Simulation summary

* Co2O3 (space group C2/m, no. 12): r²SCAN+rVV10 volume 9.5 Å³ per atom
* Sr3Pt17Au5 (space group C2/m, no. 12): r2SCAN volume 18.6 Å³ per atom
* Pr2NiO3F2 (space group Cccm): r²SCAN+U volume 13.0 Å³ per atom
* V3F10 (space group C2/m): r²SCAN+U volume 13.8 Å³ per atom
* Cs2ZnSi2As4 (space group P42/mcm, no. 132): r²SCAN+rVV10 volume 26.3 Å³ per atom
* SiH3F (space group Cmc21, no. 36): rev-vdW-DF2 volume 13.6 Å³ per atom
* La3Os2Cu2Br2 (space group P3m1, no. 156): PBE volume 28.4 Å³ per atom
* V5W7Os4 (space group P2, no. 3): r2SCAN volume 14.7 Å³ per atom
* CaPdF6 (space group Fm-3m, no. 225): r2SCAN volume 17.8 Å³ per atom [experiment: CaPdF6 (R-3): volume = 14.18 Å³/atom (diffraction)]
* Cr3Si11O16Se9 (space group R-3m, no. 166): r²SCAN+rVV10 volume 17.6 Å³ per atom
* Eu2CdPb (space group Fm-3m): r2SCAN volume 30.9 Å³ per atom
* LiCrF4 (space group I41md, no. 109): PBE volume 10.9 Å³ per atom
* AgMnTeI (space group Cc, no. 9): r2SCAN volume 33.6 Å³ per atom
* TaNb4Si3 (space group I4/mcm, no. 140): r2SCAN volume 16.0 Å³ per atom
* Mn4F11 (space group P1): r²SCAN+U volume 14.3 Å³ per atom
* K3NaMnO3I2 (space group C2/m, no. 12): r²SCAN+rVV10 volume 29.3 Å³ per atom
* Cs2TlBr3 (space group P-3m1, no. 164): PBE volume 39.3 Å³ per atom
* TlIO3 (space group R3m, no. 160): r2SCAN volume 18.6 Å³ per atom
* Ti2AgAl (space group P4/mmm, no. 123): r2SCAN volume 16.6 Å³ per atom
* Zr3Ir3Bi2Sb (space group Imm2, no. 44): r²SCAN+D4 volume 21.7 Å³ per atom
* Cr2NbWO8 (space group Cm): r2SCAN volume 12.3 Å³ per atom
* NaCa3NbN4 (space group P-1, no. 2), non-spin-polarized: PBE volume 16.3 Å³ per atom
* RbFeS2 (space group C2): r2SCAN volume 26.1 Å³ per atom
* K2PbCoO4 (space group C2, no. 5): r2SCAN volume 18.1 Å³ per atom
* VMoOsB6 (space group P3m1, no. 156), non-spin-polarized: r2SCAN volume 8.8 Å³ per atom
* La4Cu3ReO12 (space group R3m, no. 160): r2SCAN volume 15.2 Å³ per atom
* RbO3 (space group P21/c): r2SCAN volume 17.7 Å³ per atom
* MnOCl (space group Pmmn): PBE volume 18.6 Å³ per atom
* Th2N2Te (space group P-3m1): r2SCAN volume 22.0 Å³ per atom [experiment: Th2N2Te (I4/mmm): volume = 21.81 Å³/atom (diffraction)]
* Ta3MoC4 (space group Pm-3m, no. 221): r2SCAN volume 10.9 Å³ per atom
* YCoC (space group P42/mmc, no. 131): r2SCAN volume 15.3 Å³ per atom
* RbCrTi3O8 (space group P1): r²SCAN+rVV10 volume 13.9 Å³ per atom